First-principles data

Calculations on NbC (niobium carbide) [F-43m] with rSCAN yield a calculated energy gap of 0.00 eV. Experiment gives NbC (Fm-3m) a band gap of 0 eV (a metal, no gap).
With LDA, we obtain for the (100) face of β-tin [I4₁/amd] (film thickness 14.8 Å) a calculated energy gap of 0.00 eV. In the lab, bulk Sn (I41/amd) shows a band gap of 0 eV (a metal, no gap).